r2SCAN+rVV10 gives Hf5FeTe2 (I4/mcm) (no spin) a formation enthalpy of -0.39 eV atom⁻¹.

r2SCAN+U gives Co3MnO4 (I-42m) a formation enthalpy of -1.42 eV atom⁻¹.

r2SCAN+U predicts that CsCrO2 (Fdd2) has a formation enthalpy of -1.84 eV atom⁻¹.

r2SCAN gives TiCuBe4 (Cmmm) a net magnetization of 0.00 μB/atom.

r2SCAN predicts that CsHgF (P4/nmm) has a density of 6.61 g/cm^3, an energy relative to the most stable decomposition products of 72 meV/atom and a cohesive energy of 2.51 eV atom⁻¹.

PBEsol predicts that Ba8LaFe (P-3m1) has a formation enthalpy of 0.05 eV atom⁻¹.

PBE predicts that LiPF6 (R-3) has a density of 2.62 g/cm^3, an energy relative to the most stable decomposition products of -44 meV/atom and a cohesive energy of 4.23 eV atom⁻¹. In experiments on it, the density is 2.84 g/cm³.

r2SCAN predicts that Hg3Nb2Se4 (Imm2) has a density of 8.48 g/cm^3, an energy relative to the most stable decomposition products of 8 meV/atom, a cohesive energy of 3.37 eV atom⁻¹ and a DOS(EF) of 0.31 per eV per atom.

r2SCAN+U gives Cu2Mn3F10 (P-1) (remark: the magnetic order is undecided) a maximum magnetic moment on an individual atom of 4.25 Bohr magnetons, a net magnetization of 0.00 T and an energy of the lowest non-ferromagnetic order relative to the ferromagnetic state of -27.8 meV per magnetic atom.

PBE gives Ti3Fe3Si2B (P-62m) a bulk modulus K of 191 GPa.

r2SCANh gives Si2SeS3 (Cm) a theoretical smallest valence-to-conduction band separation at the same k-point of 4.03 eV, a density of 2.26 g/cm^3 and an energy relative to the most stable decomposition products of 2 meV/atom.

r2SCAN gives ScNbAl4 (F-43m) a net magnetization of 0.00 μB/atom.

r2SCAN+rVV10 gives Co3CrO4(OH)4 (P-1) a formation enthalpy of -1.39 eV atom⁻¹.

HSE06 predicts that MnTe (P4/nmm) has a net magnetization of 0.00 μB/atom.

constrained RPA (on PBEsol's bands without spin) predicts that CuF2 (I4_1/amd) has a Hubbard parameter U of the frontier d bands in the constrained random-phase approximation of 8.4 eV, a Hund's exchange JH of the frontier d bands from constrained RPA of 0.62 eV, a U/W (cRPA, frontier d bands) of 2.73 and an energy cost of moving an electron between two ions divided by the hopping broadening of its orbitals of 3.57.

r2SCAN predicts that V3AuN (Pm-3m) has a net magnetization of 0.00 μB/atom.

PBE predicts that Li7Sn (R-3m) has an atomic volume of 18.6 Å³/atom.

HSE06 predicts that Ba2(NO3)(OH)3 (P-62m) has a formation enthalpy of -1.58 eV atom⁻¹.

r2SCAN gives Na2Ba(O2)2 (I-42d) a theoretical energy band gap of 3.61 eV.

r2SCAN predicts that BiUTaO6 (Pc) has a formation enthalpy of -2.78 eV atom⁻¹.

r2SCAN+rVV10 predicts that chalcopyrite MgSiP2 (I-42d) has an atomic volume of 20.7 Å³/atom. Experiment gives MgSiP2 (I-42d) a volume of 20.65 Å³/atom (diffraction).

r2SCAN gives Na5BiO5 (C2/m) an atomic volume of 13.7 Å³/atom.

r2SCAN gives YTiGe (P4/nmm) a density of 5.50 g/cm^3, an energy relative to the most stable decomposition products of -52 meV/atom, a cohesive energy of 5.04 eV atom⁻¹ and a DOS(EF) of 0.37 per eV per atom.

r2SCAN predicts that YPdAl (Pnma) has an elastic shear modulus of 32 GPa and an elastic modulus (E) of 87 GPa.